We ran r2SCAN+D3(BJ) on RaMgPH in P3m1 (-0.5% biaxial strain in the (0001) plane) (remark: without LO-TO splitting) and found that its top zone-centre optical mode is 1046 cm^-1.
When YZn2Ge in P4/mmm (+1.6% biaxial strain in the (001) plane) is calculated with DFT-PBEsol (remark: without LO-TO splitting), the top zone-centre optical mode is 212 cm^-1.
We ran DFT (r2SCAN) on Ti4TaV3Mn2 in Amm2 (remark: without LO-TO splitting) and found that its top zone-centre optical mode is 318 cm^-1.
We ran DFT-PBEsol on Sr2LaBiO6 in R-3 (remark: without LO-TO splitting) and found that its top zone-centre optical mode is 620 cm^-1.
We ran PET-OMat-S (machine-learned potential) on NbRu2Pt in P4/mmm (+1.12% shear strain between [100] and [001]) (remark: without LO-TO splitting) and found that its top zone-centre optical mode is 197 cm^-1.
We ran hybrid DFT (HSE06) on Cd2InBiO6 in R3 (remark: without LO-TO splitting) and found that its top zone-centre optical mode is 648 cm^-1.
When MgTi2Rh3 in P4/mmm is calculated with DFT-PBEsol (remark: without LO-TO splitting), the top zone-centre optical mode is 335 cm^-1.
When barium aluminum niobate in Fm-3m (+3% uniaxial strain along [111], other dimensions held) is calculated with DFT-PBEsol (remark: without LO-TO splitting), the top zone-centre optical mode is 728 cm^-1.
We ran DFT-PBEsol on CsInF2Cl2 in P4/mmm (remark: without LO-TO splitting) and found that its top zone-centre optical mode is 452 cm^-1.
We ran DFT (r2SCAN) on CaPtSiGe2 in I4mm (+2.4% biaxial strain in the (110) plane, other dimensions held) (remark: without LO-TO splitting) and found that its top zone-centre optical mode is 346 cm^-1.
When AlRhPdZn in F-43m is calculated with PET-OMAD-S (machine-learned potential) (remark: without LO-TO splitting), the top zone-centre optical mode is 284 cm^-1.
We ran MACE-MPA-0 (machine-learned potential) on LiNi2Au9 in P-3m1 (on the lattice of LiPd2Au9) (remark: without LO-TO splitting) and found that its top zone-centre optical mode is 236 cm^-1.
When Zn2GaAl in C2/m (at 16 GPa) is calculated with DFT (r2SCAN) (remark: without LO-TO splitting), the top zone-centre optical mode is 338 cm^-1.
When KH2I in Pmmn is calculated with DFT-PBEsol (remark: without LO-TO splitting), the top zone-centre optical mode is 4194 cm^-1.
We ran DFT-PBEsol on GaHCl in I4/mmm (remark: without LO-TO splitting) and found that its top zone-centre optical mode is 4154 cm^-1.
We ran hybrid DFT (HSE06) on Sc2HfCu in P4/mmm (+1% uniaxial strain along [001], other dimensions held) (remark: without LO-TO splitting) and found that its top zone-centre optical mode is 178 cm^-1.
We ran AM05 on Sc3SnO in Pm-3m (remark: without LO-TO splitting) and found that its top zone-centre optical mode is 450 cm^-1.
When In2Al3P5 in I-4m2 (at 3 GPa) is calculated with DFT (r2SCAN) (remark: without LO-TO splitting), the top zone-centre optical mode is 467 cm^-1.
We ran hybrid DFT (HSE06) on CuBSSe in Cc (remark: without LO-TO splitting) and found that its top zone-centre optical mode is 664 cm^-1.
When vanadium(V) oxide in C2/m is calculated with DFT-PBEsol (remark: without LO-TO splitting), the top zone-centre optical mode is 972 cm^-1. Measurements on V2O5 (Pmmn) find a highest zone-centre phonon of 992 cm⁻¹ (Raman spectroscopy).
We ran DFT-PBEsol on Pb3MgS4 in Amm2 (remark: without LO-TO splitting) and found that its top zone-centre optical mode is 299 cm^-1.
We ran DFT-PBEsol on Ce2N2S in P-3m1 (on the lattice of Ce2N2Se) (remark: without LO-TO splitting) and found that its top zone-centre optical mode is 449 cm^-1.
When Ta2S5 in Cmmm is calculated with DFT-PBEsol (remark: without LO-TO splitting), the top zone-centre optical mode is 418 cm^-1.
We ran PET-MAD-S 1.6 (machine-learned potential) on CaLaNS in R3m (remark: without LO-TO splitting) and found that its top zone-centre optical mode is 386 cm^-1.
We ran MACE-MPA-0 (machine-learned potential) on BaPt2In2 in I4/mmm (at 3 GPa) (remark: without LO-TO splitting) and found that its top zone-centre optical mode is 148 cm^-1.
We ran MACE-MPA-0 (machine-learned potential) on Nb2AuC in R-3m (+1.5% biaxial strain in the (10-10) plane, other dimensions held) (remark: without LO-TO splitting) and found that its top zone-centre optical mode is 444 cm^-1.
We ran DFT-PBEsol on cotunnite hafnia in Pnma (+1.2% biaxial strain in the (001) plane) (remark: without LO-TO splitting) and found that its top zone-centre optical mode is 684 cm^-1. Measurements on unstrained HfO2 (P21/c) find a highest zone-centre phonon of 773 cm⁻¹ (Raman scattering).
When scandium monogermanide in Cmcm (+1.5% shear strain between [001] and [100]) is calculated with HISS (remark: without LO-TO splitting), the top zone-centre optical mode is 282 cm^-1.
We ran HISS on CaZr2Pt2 in I4/mmm (remark: without LO-TO splitting) and found that its top zone-centre optical mode is 236 cm^-1.
When IrRu7 in Fm-3m is calculated with PET-MAD-S 1.6 (machine-learned potential) (remark: without LO-TO splitting), the top zone-centre optical mode is 182 cm^-1.
We ran PET-OMat-S (machine-learned potential) on NaMgSbO4 in I-4 (at 20 GPa) (remark: without LO-TO splitting) and found that its top zone-centre optical mode is 743 cm^-1.
We ran DFT-PBEsol on KAgSO4 in I-4 (remark: without LO-TO splitting) and found that its top zone-centre optical mode is 1039 cm^-1.